Calculated properties

In2Al2PSb3 (space group Pmm2) | DFT (PBEsol) | volume: 29 Å³ per atom
HfZr2S6 (hafnium zirconium sulfide), sheet | DFT-LDA | electron affinity: 5.5 eV
Ta2WCN2 (space group Pm), [001] axis strained uniaxially by +3.6% | r2SCAN meta-GGA | volume: 12 Å³ per atom
FeCoNi intermetallic (space group I4mm), +1% (100) biaxial strain | r2SCAN meta-GGA | calculated band gap: 0.0 eV
LiOH (space group R3m) | PBE+D3(BJ) | density: 1.775 g/cm³ | mean distance to the nearest neighbour: 1.299 Å | lattice constant a: 3.387 Å | lattice constant c: 6.765 Å | shortest distance from Li to another atom: 1.944 Å [experimental value: LiOH (tetragonal, P4/nmm): density = 1.45 g/cm³]
BaSrZr2O6 (space group Pmm2), -3% uniaxial strain along [001] | DFT (PBEsol) | calculated smallest direct gap: 3.320 eV
Cd2SSe (space group P3m1), pressure: 0.5 GPa | DFT (PBE) | calculated band gap: 0.8 eV
cubic ZrN | DFT (PBE) | elastic constant C44: 117.0 GPa | Poisson's ratio (Hill average): 0.253 | longitudinal speed of sound in a polycrystal: 7.879 km/s | transverse speed of sound in a polycrystal: 4.528 km/s | elastic Debye temperature: 651.9 K [experimental value: C44 = 138 GPa (295 K, neutron scattering), Poisson's ratio = 0.25, Debye temperature = 515 K (calorimetric, heat capacity)]